According to r2SCAN, hexagonal Nb4AlC2P (P-6m2) has a mean atomic volume of 14.2 Å3/atom.
According to HSE06+BSE, cubic AlNbO4 (F-43m) (under 8 GPa) (remark: doubtful: the reference from which the result counts may be unsound) has an exciton binding energy (lowest direct state) of 2.675 eV.
At the PBEsol+D3(BJ) level, trigonal Li2CaSe2 (P-3m1) shows an electron effective mass m* of 0.59 m_e.
According to r2SCAN+D3(BJ), trigonal ordered W0.5Mo0.5S1.5Se0.5 (P3m1) has a lowest zone-center optical phonon frequency (negative if imaginary) of 28.81 cm^-1.
At the BEEF-vdW level, rhombohedral Ba2CoSi (R3m) shows a formation energy from the elements of -0.18 eV atom⁻¹.
According to PBEsol, trigonal LaPtSb (P3m1) has a density of states within about 0.2 eV of the Fermi energy of 0.422 states/eV per atom, a ⟨vF⟩ of 3.855 10⁵ m/s, an arithmetic mean of the Voigt and Reuss shear moduli of 33.44 GPa, a polycrystalline Young's modulus (Hill) of 89.88 GPa, an elastic stiffness c11 of 178.0 GPa and an elastic stiffness c12 of 127.6 GPa.
At the PBEsol level, orthorhombic Ba2AuSb (Amm2) shows a mean atomic volume of 35.0 Å3/atom.
According to WC, IrGe (P213) has a density of states within about 0.2 eV of the Fermi energy of 0.188 states/eV per atom.
According to optB88-vdW, tetragonal LaNiGe2Si (I4mm) has a formation energy from the elements of -0.62 eV atom⁻¹.
At the PBEsol level, tetragonal ordered Sr0.8Ba0.2S (I4/mmm) shows a bulk modulus B0 of 51 GPa.
At the r2SCAN+SOC level, hexagonal Ti4AsSiN2 (P-6m2) (in the unit cell of Ti4AuSiN2) shows a density of states within about 0.2 eV of the Fermi energy of 0.531 states/eV per atom.
According to r2SCAN, Ca2AuO2Br (R-3m) has a lattice parameter a of 3.797 angstrom, a c of 28.59 angstrom, a density ρ of 5.429 g cm⁻³, an average nearest-neighbor distance ⟨dNN⟩ of 2.278 angstrom, a distance from oxygen to the closest atom in its first coordination shell of 2.013 angstrom and a longest center-to-vertex distance in the O coordination polyhedron of 2.259 angstrom.
At the r2SCAN level, CsYZnSe3 (Cmcm) shows a lattice parameter a of 4.156 angstrom, a cell length b of 16.06 angstrom, a c of 10.98 angstrom, a density ρ of 4.748 g cm⁻³, an average nearest-neighbor distance ⟨dNN⟩ of 2.731 angstrom and a Zn–neighbour distance averaged over the 4 closest atoms of 2.494 angstrom. Experimentally, CsYZnSe3 (Cmcm) has a = 4.141, b = 15.815, c = 10.928 Å (153 K, diffraction, on the paper's own axes) and a density of 4.864 g/cm³ (orthorhombic, single crystal, 153 K, X-ray density).
At the GLLB-SC level, rhombohedral SrPdBr6 (R-3) shows a computed band-gap energy of 1.75 eV.
According to r2SCAN+rVV10, Ba3Zn2O5 (Immm) has a mean atomic volume of 16.6 Å3/atom.
According to SevenNet-0 (machine-learned potential), monoclinic In4AlBi3Sb2 (C2) has a bulk modulus B0 of 33 GPa.
According to LDA, orthorhombic CaMgSeS (Amm2) has a mean atomic volume of 22.5 Å3/atom.
At the r2SCAN level, orthorhombic Rb4SnPbAs4 (I222) shows a mean atomic volume of 37.7 Å3/atom.
According to r2SCAN, monoclinic ordered Fr2KI0.5Br2.5 (Cm) has a density ρ of 4.331 g cm⁻³, an average nearest-neighbor distance ⟨dNN⟩ of 3.554 angstrom, a lattice parameter a of 26.99 angstrom, a cell length b of 5.093 angstrom, a c of 8.833 angstrom and a cell angle beta (conventional cell) of 109.1 deg.
At the PBEsol level, trigonal K2LiInCl6 (P-3m1) shows a harmonic mean of the directional hole effective masses of 1.563 m_e, an elastic stiffness c11 of 28.93 GPa, an elastic stiffness c12 of 9.39 GPa, an elastic stiffness c13 of 1.44 GPa, an elastic stiffness c33 of 28.95 GPa and an elastic stiffness c44 of -3.84 GPa.
At the PBEsol level, rhombohedral ordered In0.2Ga0.8P0.4As0.6 (R3m) ((0001) plane strained biaxially by -2.4%) shows a ΔE vs. the undeformed cell of 13.61 meV atom⁻¹ and an avg. in-plane stress (+ = tension) of -4.158 GPa.
According to HSE06, Hf3B4 (Immm) has a density of states within about 0.2 eV of the Fermi energy of 0.210 states/eV per atom.
According to HSE06, tetragonal Ru2Si3 (I4/mmm) (remark: without LO-TO splitting) has a top zone-centre optical mode of 441 cm^-1.
At the r2SCAN level, α-Zn2V2O7 (C2/c) ((001) plane strained biaxially by +1%) shows a lattice parameter a of 7.542 angstrom, a cell length b of 8.346 angstrom, a c of 10.04 angstrom, a density ρ of 3.906 g cm⁻³, an average nearest-neighbor distance ⟨dNN⟩ of 1.742 angstrom and a distance from oxygen to the closest atom in its first coordination shell of 1.660 angstrom. When Zn2V2O7 (C2/c) is measured, a = 7.434, b = 8.325, c = 10.095 Å (powder X-ray diffraction, on the paper's own axes).